Calculated properties

r2SCAN+rVV10 run on CuO4Sn3 (No. 99) finished: density of electronic states g(E) within roughly 0.4 eV on either side of the Fermi level = 0.195 states/eV per atom
PET-OMat-S (machine-learned potential) run on CoSnTh (No. 189) finished: E_f = -0.53 eV per atom
HSE06 hybrid DFT run on altaite (PbTe), (001) face, 6.4 Å thick layer (remark: doubtful: the k-points may have missed a band edge, or a crossing of bands) finished: computed minimum direct energy gap = 1.679 eV; vs lab value: bulk PbTe (rocksalt, Fm-3m): smallest direct gap 0.32 eV (300 K)
HSE06@PBE run on rhombohedral MoS2, two-dimensional crystal, 2-layer stack (remark: doubtful) finished: IP = 5.53 eV; vs lab value: MoS2 (2H monolayer, P63/mmc): ionisation energy 6.02 eV (monolayer, UPS)
PBE+D4 run on NaCl-type OSr(001) slab, 7.7 Å thick layer finished: IP = 3.54 eV
r2SCAN meta-GGA run on spinel CrCuS4Ti (No. 74) finished: E_f = -1.16 eV per atom
GGA-PBE run on Cu2O (Pn-3m), N substituting for O, 1 in 8 finished: a-axis lattice constant = 4.291 Å, average bond length at the dopant site (4 nearest neighbors) = 1.816 Å, ΔV/V (per-atom volumes) = -0.534 %
GGA-PBEsol run on InTe (C2/m), (110) surface, 12.4 Å film finished: E_surf = 0.24 J/m²
GGA-PBEsol run on Cu3Au-type MnNi3(111) slab, 8.1 Å thick layer finished: E_surf = 2.44 J/m²
PET-OMAD-S+D3(BJ) (machine-learned potential) run on MgZn3S2Te2 (P3m1) finished: average volume per atom = 23.6 A^3/atom
RPBE run on AlAs2Ga2P (No. 119), neutral missing aluminum atom, biaxial ε∥ = +2%, (001) plane in the ordered lattice's basis, cell size 30 atoms, μi at pure-element values (remark: doubtful: it includes the strain energy of another functional's geometry) finished: defect formation energy = 3.77 eV
WC run on MgO3Zn2 (No. 156), lithium on the magnesium site (site 1 of 2), 1 out of 6 finished: computed largest gap near EF = 1.542 eV, computed HOMO-LUMO energy gap ΔEHL = 0.000 eV; vs lab value: MgO3Zn2 (alloy, P63mc): band gap 3.99 eV (film, optical transmission)
r2SCAN meta-GGA run on AsSe3Tl3 (No. 160), neutral arsenic on the thallium site, 28-atom supercell finished: average outward displacement of the defect's nearest neighbors = 0.006 Å, max. displacement of host atoms = 0.353 Å
GGA-PBE run on B2NP (No. 115), sulfur on the phosphorus site, x_S = 12.5% finished: a-axis lattice constant = 2.920 Å, c lattice constant = 4.110 Å, average bond length at the dopant site (4 nearest neighbors) = 1.917 Å, ΔV/V (per-atom volumes) = -0.167 %
r2SCAN meta-GGA run on TiW(010) slab (No. 65), 11.3 Å thick layer finished: E_surf = 2.60 J/m²
PBE+D3(BJ) run on Sb2Te3 (No. 166), lead on the antimony site, biaxial ε∥ = -1% on (0001), doping level 1/14 finished: a-axis lattice constant = 4.229 Å, c lattice constant = 30.52 Å, average bond length at the dopant site (6 nearest neighbors) = 3.179 Å, ΔV/V (per-atom volumes) = -0.103 %